Computed values

At the r2SCANh level, Ga4Al4P6S3 (Cmc21) shows a calculated least direct gap of 3.10 eV and a density of 3.11 g/cm³.

At the hybrid DFT (HSE06) level, GeSe (R-3m) shows a calculated least direct gap of 0.24 eV. In the lab, GeSe (Pnma) shows a smallest direct gap of 1.15 eV (single crystal, room-temperature absorption).

At the hybrid DFT (HSE06) level, AlCrP2O2N4 (Cm) shows a calculated least direct gap of 4.07 eV.

At the hybrid DFT (HSE06) level, Cs2CdSnSe4 (C2/c) shows a calculated least direct gap of 1.97 eV.